Computed values

When C₃GeSi₅Sn₃ [No. 8] (+3% biaxial strain in the (001) plane) is calculated with PET-OMAD-S (machine-learned potential), the E_strain is 21.38 meV/atom and the mean biaxial stress (tension positive) is 5.979 GPa.

When LiZnSO4F [C2/c] is calculated with BEEF-vdW, the volume per atom is 12.0 Å^3/atom.

We ran vdW-DF2 on CdSe₃TeZn₃ [No. 160] and found that its ΔHf is -0.68 eV atom⁻¹.

We ran DFT (PBEsol) on CdO₆PtSn₂ [No. 65] (+0.75% uniaxial strain along [001]) (remark: without LO-TO splitting) and found that its maximum zone-center phonon frequency (no LO-TO splitting) is 703 cm⁻¹.

We ran DFT (PBEsol) on zircon-type LuO₄P [No. 141] (+1.5% uniaxial strain along [001]) and found that its E_strain is 2.413 meV/atom and its σ (uniaxial, tension positive) is 4.449 GPa.

We ran r2SCAN+SOC on L12-ordered CoPt₃ (remark: doubtful: the run may have ended in a false, metastable or unconverged electronic or spin state) and found that its total magnetic moment per atom is 0.81 Bohr magnetons per atom. Experiment gives it a saturation moment per atom of 0.7 μB.

When Cl₄CuIn [No. 82] is calculated with PET-OMAD-S (machine-learned potential), the lowest Γ-point phonon frequency excluding acoustic modes (imaginary reported as negative) is 55.66 cm⁻¹.

When YPdAu4 [R3m] is calculated with PET-MAD-S 1.6 (machine-learned potential), the lowest Γ-point phonon frequency excluding acoustic modes (imaginary reported as negative) is 27.44 cm⁻¹.

When Ru₂Ta₂W [No. 107] is calculated with r2SCAN meta-GGA, the N(E) within ~0.2 eV of EF is 1.302 states/eV per atom, the unscreened plasma energy averaged over polarisation directions is 4.211 eV, the ħω_p,ab is 4.255 eV, the free-carrier plasma energy in the c direction is 4.121 eV, the direction-averaged ρλ is 8.675 10⁻¹⁶ Ω m² and the bulk resistivity × MFP, basal plane is 8.578 10⁻¹⁶ Ω m².

We ran rev-vdW-DF2 on AuGaS2 [I-42d] and found that its volume per atom is 21.6 Å^3/atom.

When V2Rh3 [Immm] is calculated with HSE06 hybrid DFT, the calculated energy gap is 0.00 eV.

We ran DFT (PBEsol) on HfPtSe₆Zr [No. 156] and found that its N(E) within ~0.2 eV of EF is 0.106 states/eV per atom.

When Be₄O₃Se [No. 215] is calculated with DFT (PBEsol), the electron effective mass m* is 0.42 m0.

When RbKMgCl4 [I4mm] is calculated with DFT (PBEsol), the electron effective mass m* is 0.40 m0.

We ran GW (G0W0@r2SCAN) on As₃B₇P₂Sb₂ [No. 160] and found that its calculated minimum direct band gap is 2.117 eV.

When GaRu₃Sc₂ [No. 65] is calculated with PET-MAD-S 1.6 (machine-learned potential), the Hill shear modulus is 64.62 GPa, the Hill-averaged Young's modulus is 170.9 GPa, the VRH Poisson's ratio is 0.323, the vL (polycrystal) is 5.432 km/s, the shear sound speed (polycrystalline) is 2.779 km/s and the ΘD (elastic) is 373.3 K.

We ran TASK on NaSe [No. 194] (on the lattice of NaS) and found that its calculated energy gap is 0.00 eV.

When CsKSSb₂Se₃ [No. 1] is calculated with DFT-LDA (remark: doubtful: it includes the strain energy of another functional's geometry), the ΔHf is -0.65 eV atom⁻¹.

We ran DFT (PBEsol) on orthorhombic Cu₃Ge (+1% biaxial strain in the (010) plane) (remark: without LO-TO splitting) and found that its maximum zone-center phonon frequency (no LO-TO splitting) is 235 cm⁻¹.

We ran r2SCAN meta-GGA on BeS₂TeZn₂ [No. 44] and found that its volume per atom is 20.5 Å^3/atom.

When InLaTe₂ [No. 160] (-1% uniaxial strain along [11-20]) is calculated with DFT (PBEsol), the E_strain is 0.313 meV/atom and the σ (uniaxial, tension positive) is -0.283 GPa.

We ran GFN1-xTB (tight binding) on In4NAs3 [P3m1] (at 1.5 GPa) and found that its volume per atom is 24.1 Å^3/atom.

When Al₂As₄In₃N [No. 44] is calculated with GFN1-xTB (tight binding), the volume per atom is 21.7 Å^3/atom.

When hafnon (HfO₄Si) (-2% biaxial strain in the (110) plane) is calculated with r2SCAN0, the calculated minimum direct band gap is 8.843 eV, the E_strain is 10.17 meV/atom and the mean biaxial stress (tension positive) is -7.747 GPa.

We ran r2SCAN+D3(BJ) on HfS₃Se₅Ti₃ [No. 6] and found that its calculated energy gap is 0.00 eV.

We ran PET-OMAD-S (machine-learned potential) on CaGeZn [No. 194] and found that its volume per atom is 20.9 Å^3/atom.

When Ba₂GeSe₄ [No. 40] (-2.4% biaxial strain in the (001) plane, other dimensions held) is calculated with DFT (PBEsol), the lowest Γ-point phonon frequency excluding acoustic modes (imaginary reported as negative) is 28.36 cm⁻¹, the relative permittivity εr (electronic contribution, averaged over directions) is 6.597 and the direction-averaged n(0) is 2.568.

We ran SevenNet-l3i5 (machine-learned potential) on LaPt₂TiZn [No. 119] (+2.25% biaxial strain in the (100) plane, other dimensions held) and found that its E_strain is 13.58 meV/atom and its mean biaxial stress (tension positive) is 4.510 GPa.

We ran HSE06+D3 on BCl₂F [No. 63] (at 3 GPa) and found that its volume per atom is 18.6 Å^3/atom.

We ran SevenNet-0 (machine-learned potential) on hR24-WB3 [R-3m] and found that its elastic stiffness coefficient c44 is 112.1 GPa, its VRH Poisson's ratio is 0.320, its vL (polycrystal) is 6.788 km/s, its shear sound speed (polycrystalline) is 3.490 km/s and its ΘD (elastic) is 552.6 K.

We ran r2SCAN+rVV10 on As₂BaCrNi [No. 119] (+1.2% biaxial strain in the (100) plane) (remark: doubtful) and found that its total magnetic moment per atom is 0.40 Bohr magnetons per atom.

When Al₃As₅B₂ [No. 160] (+1.2% biaxial strain in the (10-10) plane) is calculated with r2SCAN meta-GGA (remark: without LO-TO splitting), the maximum zone-center phonon frequency (no LO-TO splitting) is 649 cm⁻¹.